HfGeO4 in I41/amd was studied in PBEsol+U, where its calculated band gap equals 4.2 eV.
tetragonal KMn4As3 in P4/mmm was studied in PET-OMat-S (machine-learned potential) (remark: doubtful: it relaxed to a cell whose proportions differ from the given one's by over 8%), where its lowest optical phonon at the zone centre (negative if imaginary) equals 72.62 cm⁻¹.
Within r2SCAN meta-GGA, hexagonal CaInPb in P6_3/mmc (external pressure of 2 GPa) is found to have a calculated band gap of 0.0 eV.
Within r2SCAN meta-GGA, rhombohedral Na4CuI5 in R-3m is found to have a volume of 31 Å³ per atom.
Ca2AuO2I in R-3m (+0.75% biaxial strain in the (10-10) plane) was studied in DFT-LDA, where its volume equals 20 Å³ per atom.
Within PBEsol+DMFT, AlB2-type manganese diboride (shear strain of +3.38% between the [1-100] and [0001] directions) is found to have a largest lasting moment of a d shell in the paramagnet of 1.812 μB and a largest instantaneous moment of a d shell of 2.495 μB.
cubic IrAg7 in Fm-3m (external pressure of 12 GPa) was studied in r²SCAN+rVV10, where its calculated band gap equals 0.0 eV.
rhombohedral BaBi2HfO6 in R3 (shear strain of +0.75% between the [0001] and [1-100] directions) was studied in r2SCAN meta-GGA, where its energy relative to the unstrained cell equals 0.055 meV/atom and its shear stress equals 0.145 GPa.
Within r2SCAN meta-GGA, orthorhombic MnBAsO in Pmc2_1 (external pressure of 3 GPa) is found to have a calculated band gap of 0.0 eV.
orthorhombic ordered Ni2Si0.5Ge0.5 in Pmn2_1 was studied in r2SCAN meta-GGA, where its density equals 8.335 g/cm³, its mean distance to the nearest neighbour equals 2.323 Å, its lattice constant a equals 3.727 Å, its lattice constant b equals 5.059 Å, its lattice constant c equals 7.091 Å and its mean distance from the Ni site to its 13 nearest neighbours equals 2.563 Å.
An isolated sheet of As2Sb2STe5 was studied in GGA-PBEsol, where its mean distance to the nearest neighbour equals 2.796 Å, its height between the outermost atoms equals 7.115 Å, its lattice constant a equals 4.039 Å, its lattice constant b equals 6.997 Å and its mean distance from the As site to its 6 nearest neighbours equals 2.851 Å.
Within PET-OMat-S (machine-learned potential), tetragonal TaMn2Ga in P4/mmm is found to have a lowest optical phonon at the zone centre (negative if imaginary) of 145.3 cm⁻¹.
orthorhombic TaTi2 in Cmmm was studied in SevenNet-l3i5 (machine-learned potential) (remark: doubtful: it relaxed to a cell whose proportions differ from the given one's by over 8%; without LO-TO splitting), where its highest zone-center phonon equals 142 cm⁻¹.
rhombohedral YAlCO in R-3m (uniaxial strain ε = -2.4% along [11-20]) was studied in vdW-DF-C09, where its calculated smallest direct gap equals 0.959 eV.
Within r2SCAN meta-GGA, CuZn5O6 in P3m1 is found to have a magnetic moment of 0.1 μB per atom.
tetragonal Sr3HfZrO7 in I4mm was studied in revTPSS, where its electron effective mass equals 0.52 electron masses.
BaSeCl in C2/m was studied in GGA-PBEsol, where its volume equals 30 Å³ per atom.
Within rVV10, orthorhombic C12H8O4S4 in C222_1 (-1.2% (001) biaxial strain) is found to have a volume of 11 Å³ per atom. Measurements on unstrained C12H8O4S4 (C2221) find a volume of 11.22 Å³/atom (293 K, diffraction).
HfWS4 in C2/m was studied in BEEF-vdW, where its formation energy equals -1.0 eV per atom.
Within vdW-DF2, tetragonal SrCrO2 in P4/mmm (under biaxial strain of +2% in the (100) plane, other dimensions fixed) is found to have a largest spin moment on one atom of 3.172 μB.
Within HSE06 hybrid DFT, orthorhombic Ca2ZnAsSb in Cmc2_1 is found to have a density of 4.404 g/cm³, a mean distance to the nearest neighbour of 2.799 Å, a lattice constant a of 4.381 Å, a lattice constant b of 16.98 Å, a lattice constant c of 6.940 Å and a mean distance from the Ca site to its first shell of neighbours of 3.321 Å.
orthorhombic Mo4Ru3Al in Pmmm was studied in rMS-RPBEl (remark: doubtful: it includes the strain energy of another functional's geometry), where its formation energy equals 0.2 eV per atom.
tetragonal Pb4GeSe2Te3 in I4mm (fixed Pb4SnSe2Te3 cell) was studied in HSE06 hybrid DFT, where its calculated band gap equals 1.1 eV.
Pt5PdCo6 in Immm (+2.4% biaxial strain in the (001) plane) was studied in EAM (force field), where its mean in-plane stress, positive in tension equals 4.383 GPa.